{"compound": "Ca2AuN", "space_group": "Fm-3m", "system": "at 2.5 GPa", "method": "AM05", "remark": "doubtful: the gap is so narrow that the bands may be inverted", "conduction-band effective mass [m0]": 0.14}
{"compound": "ScIn2GaO6", "space_group": "R3", "method": "r2SCAN", "elastic tensor component C33 [GPa]": 256.0, "elastic tensor component C44 [GPa]": 76.87, "isotropic Poisson ratio (VRH)": 0.312, "longitudinal wave speed cL in a polycrystal [km s⁻¹]": 6.840, "transverse acoustic velocity vT in polycrystalline form [km s⁻¹]": 3.573, "θD from the mean sound velocity [K]": 525.6}
{"compound": "sinoite (Si2N2O)", "system": "+3% biaxial strain parallel to (100)", "method": "HSE06@PBE", "computed band-gap energy [eV]": 6.16}
{"compound": "anhydrite (CaSO4)", "space_group": "Cmcm", "system": "-0.5% biaxial strain in the (100) plane", "method": "optB88-vdW", "V/N [Å³/atom]": 12.7, "measured": "unstrained CaSO4 (Cmcm): volume 12.72 Å³/atom (diffraction)"}
{"compound": "tetragonal Zn2SSe", "space_group": "#115", "method": "LDA", "lowest ω_opt(Γ) (< 0 if imaginary) [cm⁻¹]": 80.39}
{"compound": "cubic KAgVF6", "space_group": "#216", "method": "HSE06", "max. atomic spin moment ms [Bohr magnetons]": 1.016}
{"compound": "monoclinic Ag4PdNiSn2", "space_group": "#6", "system": "+1% biaxial strain parallel to (001)", "method": "PBEsol", "lattice parameter a [Å]": 4.905, "unit-cell edge length b [Å]": 4.660, "length of lattice vector c [Å]": 5.867, "mass density [g cm⁻³]": 10.33, "average nearest-neighbor distance ⟨dNN⟩ [Å]": 2.794, "shortest center-to-vertex distance in the Sn coordination polyhedron [Å]": 2.755}
{"compound": "trigonal CdMg2SeTe2", "space_group": "#156", "method": "PBE", "V/N [Å³/atom]": 32.3}
{"compound": "In2Ga3B3N8", "space_group": "Pm", "method": "PET-OMAD-S (machine-learned potential)", "heat of formation [eV atom⁻¹]": -0.29}
{"compound": "tetragonal HgBr", "space_group": "#139", "system": "uniaxial strain ε = -0.8% along [100]", "method": "r²SCAN+D3(BJ)", "remark": "doubtful", "mh* (harmonic average over directions) [m0]": 0.716}
{"compound": "monoclinic Mo4Se5Te3", "space_group": "#6", "system": "-1% biaxial strain parallel to (001)", "method": "PBE+D3(BJ)", "lowest ω_opt(Γ) (< 0 if imaginary) [cm⁻¹]": 29.67}
{"compound": "monoclinic Mn3CuF8", "space_group": "#10", "method": "AM05", "magnetic moment [μB/atom]": 0.33}
{"compound": "trigonal RbAgI2", "space_group": "#164", "system": "at 1 GPa", "method": "PET-MAD-S 1.6 (machine-learned potential)", "remark": "without LO-TO splitting", "highest Γ-point phonon frequency [cm⁻¹]": 109}
{"compound": "trigonal LuYO3", "space_group": "#156", "system": "with the lattice vectors of LaYO3", "method": "LDA", "lowest ω_opt(Γ) (< 0 if imaginary) [cm⁻¹]": 88.69, "mean clamped-ion dielectric constant": 4.419, "n∞ (orientational average)": 2.102, "double refraction (ne − no)": -0.014}
{"compound": "tetragonal Ca2ZrSnO6", "space_group": "#123", "system": "at 8 GPa", "method": "r2SCAN", "V/N [Å³/atom]": 12.9}
{"compound": "tetragonal Mn2Au3Ni3", "space_group": "#115", "method": "LDA", "V/N [Å³/atom]": 13.1}